As measured, GaP (F-43m) has a highest zone-centre phonon of 364.8 cm⁻¹ (far-infrared ellipsometry). Calculations on hexagonal gallium(III) phosphide with PBE+D4 (remark: without LO-TO splitting) yield a highest-frequency Γ mode without LO–TO splitting of 373 cm-1.